First-principles data

Q: What does DFT (r2SCAN) give for CuBO2 (I-42d)?
A: The shear modulus G is 79.8 GPa, the E is 214 GPa, the Poisson's coefficient ν is 0.34, the density is 5.51 g/cm3, the bulk modulus under hydrostatic loading is 226 GPa and the elastic anisotropy (universal index) is 0.03.

In the lab, BiSbTeSe2 (alloy, R-3m) shows a bulk modulus of 46.5 GPa (high-pressure X-ray diffraction).
Q: What does r2SCAN+rVV10 give for BiSbTeSe2 (R3m)?
A: The shear modulus G is 20.6 GPa, the E is 51.3 GPa, the Poisson's coefficient ν is 0.25, the density is 6.83 g/cm3, the bulk modulus under hydrostatic loading is 30.6 GPa and the elastic anisotropy (universal index) is 1.6.

As measured, O4SmV (I41/a) has a bulk modulus of 133 GPa (powder, high-pressure XRD in methanol-ethanol-water).
Task: estimate the DFT (r2SCAN) result for scheelite O4SmV.
Answer: shear modulus G 61.3 GPa, E 162 GPa, Poisson's coefficient ν 0.32, density 5.91 g/cm3, bulk modulus under hydrostatic loading 151 GPa and elastic anisotropy (universal index) 0.45

Q: What does DFT (r2SCAN) give for tetragonal Al3Ir4Mn (I4/mmm)?
A: The shear modulus G is 132 GPa, the E is 336 GPa, the Poisson's coefficient ν is 0.27, the density is 13.8 g/cm3, the bulk modulus under hydrostatic loading is 243 GPa and the elastic anisotropy (universal index) is 0.10.

Q: What does DFT (r2SCAN) give for Ni2SiP (Pbca)?
A: The shear modulus G is 76.9 GPa, the E is 201 GPa, the Poisson's coefficient ν is 0.31, the density is 5.96 g/cm3, the bulk modulus under hydrostatic loading is 174 GPa and the elastic anisotropy (universal index) is 0.43.

Task: estimate the DFT (r2SCAN) result for MgAgAu2Al2 (P-3m1).
Answer: shear modulus G 37.3 GPa, E 100 GPa, Poisson's coefficient ν 0.34, density 9.55 g/cm3, bulk modulus under hydrostatic loading 101 GPa and elastic anisotropy (universal index) 0.72

Task: estimate the DFT (r2SCAN) result for triclinic Ge4La12S28Sn (P1).
Answer: shear modulus G 30.0 GPa, E 77.5 GPa, Poisson's coefficient ν 0.29, density 4.49 g/cm3, bulk modulus under hydrostatic loading 61.7 GPa and elastic anisotropy (universal index) 0.15

Q: What does DFT (r2SCAN) give for orthorhombic B4Ir3Rh2Y2 (Fmmm)?
A: The shear modulus G is 111 GPa, the E is 284 GPa, the Poisson's coefficient ν is 0.28, the density is 11.1 g/cm3, the bulk modulus under hydrostatic loading is 218 GPa and the elastic anisotropy (universal index) is 0.25.